Calculated properties

compound; space group; case; method; remark; result; lab value
BaPd2Sr2; Cmc21, orthorhombic; -; r²SCAN; -; volume 34.5 Å³/atom; -
KNaO6Ru2; C2/c, monoclinic; substitutional Sr impurity at the K site (SrK), 1 in 4; r²SCAN; not the ground state; substitution energy -2.29 eV; -
As4Ga7P2Sb; Cm, monoclinic; neutral Ga-on-As antisite (GaAs) (site 4 of 4), 42-atom cell; HSE06; doubtful: the run may have ended in a false, metastable or unconverged electronic or spin state; computed gap between filled and empty levels 0.000 eV; -
La2NiO4; Cmce, orthorhombic; -; optB86b-vdW; -; "density of states within about 0.4 eV of the Fermi level 0.264 states/eV per atom; spin polarisation near the Fermi level -44.45 %; largest spin moment on one atom 0.493 μB"; ordered moment = 1.7 μB (for Ni, roughly, by neutron diffraction)
Al2CuHf2Ni3; P3m1, trigonal; neutral Al-on-Ni antisite (AlNi) (next to 3 Al, 4 Hf and 4 Ni), 32-atom cell, from the pure elements; WC; doubtful: it includes the strain energy of another functional's geometry; defect formation energy 0.66 eV; -
Pd3V2; I4/mmm, tetragonal; substitutional Pt impurity at the Pd site (Pt_Pd) (next to 4 Pd and 8 V), 1 in 15; AM05; -; density of states within about 0.4 eV of the Fermi level 0.989 states/eV per atom; -
InSbSe; Pm; -; PET-OMAD-S+D3(BJ) (machine-learned potential); -; bulk modulus 25 GPa; -
Ag4CuS2; R-3m; (0001) surface, 14.2 Å film; vdW-DF3-opt2; -; density of states within about 0.2 eV of the Fermi level 0.409 states/eV per atom; -
Ca3Pd8Au; Cm; -; MS-PBEl; -; density of states within about 0.4 eV of the Fermi level 0.558 states/eV per atom; -
AlGeO3; P-31m, trigonal; (10-10) slab, 12.6 Å film; r²SCAN; -; computed smallest direct gap 3.771 eV; -
BaF8Sn2V; P-1, triclinic; -; r²SCAN+D3(BJ)-ATM; -; volume 16.0 Å³/atom; -
CuPdZn2; P4/mmm, tetragonal; -; LDA; -; density of states within about 0.4 eV of the Fermi level 0.332 states/eV per atom; -
NaO; Immm, orthorhombic; -; HSE06; -; computed smallest direct gap 4.205 eV; -
IrLaOSb; P4/nmm, tetragonal; (100) slab, 12.6 Å film; HSE06; doubtful; work function 3.54 eV; -
GeO8P2Sr; C2/m, monoclinic; substitutional Ga impurity at the Ge site (GaGe), 1 in 4; r²SCAN+rVV10+SOC; doubtful: it includes the strain energy of another functional's geometry; substitution energy 1.33 eV; -
Ti6N2O; P-31m; -; SG4; -; density of states within about 0.4 eV of the Fermi level 0.753 states/eV per atom; -
MoRu12W3; Pmm2, orthorhombic; neutral W-on-Ru antisite (WRu) (site 2 of 8), 32-atom cell, from the pure elements; PBEsol; -; defect formation energy 0.53 eV; -
Cu3GaGe4Y2; C222, orthorhombic; substitutional Li impurity at the Cu site (LiCu) (4-fold site), 1 in 9; PBEsol; -; density of states within about 0.4 eV of the Fermi level 0.229 states/eV per atom; -
Co8GaIn5Ru2; I4/mmm, tetragonal; -; PBEsol; -; "density of states within about 0.4 eV of the Fermi level 0.955 states/eV per atom; spin polarisation near the Fermi level -24.71 %; largest spin moment on one atom 1.326 μB; energy of mixing from RuCo4Ga3 and RuCo4In3 in the P4/mmm structure 19.12 meV/atom"; -
LuZn12; C2/m, monoclinic; substitutional Ga impurity at the Zn site (GaZn) (10-fold site), 1 in 24; PBEsol; -; substitution energy 0.21 eV; -
L12 Rh3Ta; -; substitutional Na impurity at the Ta site (NaTa), 1 in 8; HSE06; -; substitution energy 4.14 eV; -
SrBi2O4; C2/m; -; r²SCAN+rVV10; -; "computed widest gap near the Fermi level 3.070 eV; computed gap between filled and empty levels 3.070 eV"; -
HgSb2; -; (110) slab, about 10 Å thick, with As for the outermost Sb; r²SCAN; -; work function 4.75 eV; -
Pd2In; Pnma; (001) surface, 4.1 Å film; r²SCAN; -; density of states within about 0.2 eV of the Fermi level 0.510 states/eV per atom; -
CaLu2O4; Fd-3m, cubic; neutral missing Lu atom (VLu), 28-atom cell; PBEsol+SOC; -; "net spin moment of the cell 2.922 μB; largest spin moment on one atom 0.341 μB; largest orbital moment on one atom, in size 0.062 μB"; -
PtSe2Br2; C2/m; sheet, 1 layer; GW (G0W0 from r²SCAN); -; computed smallest direct gap 2.216 eV; -
Br2HK; I4/mcm, tetragonal; (100) slab, 3.6 Å film; PBEsol; -; ionization energy 6.82 eV; -
TaSi2; P3112; Nb substituting for Si, 1 in 18; r²SCAN; -; "lattice constant a 4.792 Å; lattice constant c 6.655 Å; mean distance from the doped site to its 14 nearest neighbours 2.876 Å; change in volume per atom 2.035 %"; -
Al2GaIn3Sb6; P2, monoclinic; neutral missing In atom (VIn) (site 2 of 2), 24-atom cell, from the pure elements; r²SCAN+D4; -; defect formation energy 2.74 eV; -
TlCl; Fm-3m; (001) surface, 9.5 Å film; r²SCAN; -; surface energy 0.11 J/m2; -
BaCF2MnO3; P63/m, hexagonal; neutral missing Ba atom (VBa), 48-atom cell; PBEsol; -; "net spin moment of the cell 28 μB; largest spin moment on one atom 3.825 μB"; -
Al2Se5; C2/m, monoclinic; two-dimensional structure, 1 layer; r²SCAN+D3(BJ); -; mean electron mass 0.32 m_e; -